pyrochlore indium disilicate (at a pressure of 6 GPa) was studied in HSE06@PBE, where its computed band gap equals 3.9 eV. K2S3 (potassium trisulfide) (Cmc21) (biaxially strained by +3% in the (001) plane) was studied in PBEsol, where its computed band gap equals 1.2 eV. Experiment gives GaSe (phase not stated) a band gap of 2.0 eV (approximate value). GaSe (gallium selenide) (P63/mmc) was studied in HSE06, where its computed band gap equals 0.0 eV. Within HSE06@PBE, ordered Cs0.5Li1.5S (P-3m1) (biaxially strained by +2% in the (0001) plane) is found to have a computed band gap of 3.5 eV. PbZnSe2 (P3m1) was studied in HSE06@PBE, where its computed band gap equals 1.0 eV. In experiments on PbSnS2 (Pnma), the optical gap is 1.05 eV. Within HSE06, PbSnS2 (Cm) (remark: doubtful: the step to a band edge, which was taken from another method's bands, may not hold here) is found to have a computed band gap of 0.4 eV. When Bi2Se3 (R-3m) is measured, the band gap is 0.28 eV (tetradymite type). paraguanajuatite (bismuth(III) selenide) was studied in HSE06@PBE, where its computed band gap equals 0.5 eV. Zr2V3W4Mo (Cmm2) ([010] axis strained uniaxially by +3%) was studied in r2SCAN, where its computed band gap equals 0.0 eV. When HfO2 (monoclinic, P21/c) is measured, the band gap is 5.7 eV. HfO2 (hafnia) (P42/nmc) was studied in GW (G₀W₀@PBE), where its computed band gap equals 6.3 eV. InAlO3 (Imma) was studied in WC, where its computed band gap equals 1.9 eV. In experiments on MgZnO2 (alloy, P63mc), the band gap is 4.5 eV (film). Within GLLB-SC, MgZnO2 (P3m1) (-2.4% uniaxial strain along [11-20], other dimensions held) is found to have a computed band gap of 3.9 eV. Within PBE, RbGeBr2I (P4/mmm) (at 4 GPa) is found to have a computed band gap of 0.0 eV. cubic perovskite BiAlO3 (Pm-3m) was studied in HSE06@PBE, where its computed band gap equals 3.0 eV. Within GW (G₀W₀@PBE), cubic perovskite cesium strontium fluoride (using the CsHgF3 cell parameters) is found to have a computed band gap of 9.8 eV. Within HSE06@PBE, Ba2PCl (R-3m) (+3% (10-10) biaxial strain, out-of-plane dimension fixed) is found to have a computed band gap of 1.9 eV. Within HSE06, Sn2Ge3Se3Te2 (R3m) ([010] axis strained uniaxially by +1.2%) (remark: doubtful: the step to a band edge, which was taken from another method's bands, may not hold here) is found to have a computed band gap of 0.2 eV. Measurements on Cu2Se (cubic, Fm-3m) at ambient pressure find a band gap of 1.4 eV (indirect). Within PBEsol+D3, Cu2Se (Pn-3m) (at 4.5 GPa) is found to have a computed band gap of 1.6 eV. W4SSe7 (P3m1) (+3.6% uniaxial strain along [1-100]) was studied in HSE06@PBE, where its computed band gap equals 1.1 eV. When CaF2 (Fm-3m) is measured, the band gap is 11.92 eV. CaF2 (calcium fluoride) (Fm-3m) was studied in GW (G₀W₀@PBE), where its computed band gap equals 10.3 eV. Within HSE03, MgZnSi2O6 (R3) is found to have a computed band gap of 6.0 eV. In experiments on unstrained MgTa2O6 (P42/mnm), the band gap is 4.28 eV (absorption edge in optical transmission). Within HSE06@PBE, trirutile-type magnesium tantalate ([001] axis strained uniaxially by -1.6%) is found to have a computed band gap of 4.8 eV. Within PBE0, Ga4TeSeS2 (P3m1) (-3% biaxial strain in the (0001) plane) is found to have a computed band gap of 1.4 eV. ordered Hg0.375Zn0.625S (P3m1) was studied in HSE06@PBE, where its computed band gap equals 1.4 eV. A sheet of In2GaSe3 (-1% uniaxial strain along a shortest lattice vector) was studied in HSE06@PBE, where its computed band gap equals 2.5 eV.